Benchmark for Rh2CoSb (I4/mmm)

### Lattice constant a
| source | value | notes |
|---|---|---|
| expt. | 5.71 Å | tetragonally distorted Heusler, axis of the distorted Heusler cell |
| expt. | 4.039 Å | tetragonal D022 Heusler, single crystal, diffraction |
| r2SCAN | 4.026 Å | calculated |
| PBEsol | 3.95 Å | calculated |

### Lattice constant c
| source | value | notes |
|---|---|---|
| expt. | 7.08 Å | - |
| PBEsol | 7.27 Å | calculated |
| r2SCAN | 7.186 Å | calculated |

### Net moment
| source | value | notes |
|---|---|---|
| expt. | 0.65 μB | saturation moment per atom, tetragonal D0_22 Heusler, single crystal, 2 K, magnetometry |
| HISS | 0.658 μB/atom | calculated |
| TASK | 0.561 μB/atom | calculated |
| HSE06 | 0.634 μB/atom | calculated |
| PBE | 0.517 μB/atom | calculated |
| r2SCAN | 0.552 μB/atom | calculated |
| LDA | 0.502 μB/atom | calculated |
| PBEsol | 0.504 μB/atom | calculated |
| SCAN+rVV10 | 0.558 μB/atom | calculated |
| rVV10 | 0.505 μB/atom | calculated |
| WC | 0.506 μB/atom | calculated |
| vdW-DF2 | 0.485 μB/atom | calculated |
| PBEsol+SOC | 0.509 μB/atom | calculated |
| r²SCAN+rVV10 | 0.55 μB/atom | calculated |